A15 Nb3Al (Pm-3n): theory against experiment

Lattice constant a: calculated: rVV10 5.225 Å; PBE0 5.157 Å; PBE 5.194 Å; RPBE 5.227 Å; HSE06 5.16 Å; OFR2 5.167 Å; LDA 5.106 Å; PBE+D3 5.132 Å; B3LYP 5.208 Å; vdW-DF-cx 5.152 Å; BEEF-vdW 5.201 Å; r2SCAN 5.18 Å; HSE06+D3 5.077 Å; PBEsol 5.14 Å | measured: 5.187 Å (A15, pressed powder fired in helium); 5.198 Å (A15, filaments in reacted powder-metallurgy wire, probably off-stoichiometric or oxygen-containing, X-ray diffraction); 5.19 Å (A15)
Longitudinal speed of sound: calculated: PBE+D3 5.52 km/s; r²SCAN+D3 5.47 km/s; MS2 5.41 km/s; revPBE+D3 5.65 km/s; revTPSS 5.51 km/s; LDA 5.51 km/s; r2SCAN 5.37 km/s; r²SCAN+D4 5.41 km/s; r²SCAN+rVV10 5.43 km/s; PET-OMat-S (machine-learned potential) 5.054 km/s; rVV10 5.41 km/s; PET-OMAD-S (machine-learned potential) 5.16 km/s; AM05 5.46 km/s | measured: 5.76 km/s (polycrystal, 300 K)
Band gap: calculated: AM05 0.00 eV; PBEsol+SOC 0.00 eV; HSE06 0.00 eV; rSCAN 0.00 eV; LDA 0.00 eV; r2SCAN 0.00 eV; WC 0.00 eV; TASK 0.00 eV; PBEsol+DMFT 0.00 eV; PBE 0.00 eV; r²SCAN+D3(BJ)-ATM 0.00 eV; PBEsol 0.00 eV; r²SCAN+SOC 0.00 eV; MS1 0.00 eV | measured: 0 eV (a metal, no gap)
Debye temperature: calculated: r2SCAN 262 K; r²SCAN+rVV10 271 K; revPBE+D3 321 K; r²SCAN+D3 280 K; HSE06 213 K; rVV10 278 K; AM05 280 K; r²SCAN+D4 268 K; PET-OMAD-S (machine-learned potential) 318.7 K; HSE06+D3 279 K; revTPSS 287 K; LDA 280 K; r²SCANh 216 K; MS2 262 K | measured: 283 K (A15); 290 K; 280 K (calorimetric)
Bulk modulus: calculated: LDA 182 GPa; r2SCAN 168 GPa; PBE 161 GPa; PET-OMat-S (machine-learned potential) 143.7 GPa; PET-OMAD-S (machine-learned potential) 138.8 GPa; r²SCAN+rVV10 171 GPa | measured: 177 GPa (powder)
Formation energy: calculated: MACE-MPA-0 (a learned potential that was trained on PBE), at its own relaxed structure and not DFT's -0.208 eV/atom; PBEsol -0.184 eV/atom; BLYP -0.174 eV/atom; PET-MAD-S 1.6 (machine-learned potential) -0.23 eV/atom; HSE06+D3 -0.233 eV/atom; rev-vdW-DF2 -0.173 eV/atom; PBE0 -0.256 eV/atom; r²SCAN+D4 -0.224 eV/atom; BEEF-vdW -0.186 eV/atom; LDA -0.178 eV/atom; optB86b-vdW -0.173 eV/atom; vdW-DF-cx -0.17 eV/atom; PET-MAD (a learned potential that was trained on r²SCAN), at its own relaxed structure and not DFT's -0.23 eV/atom; PBE -0.185 eV/atom | measured: -77 kJ/mol, or -0.2 eV/atom (formation enthalpy, powder, 298 K, Knudsen effusion vapour pressure)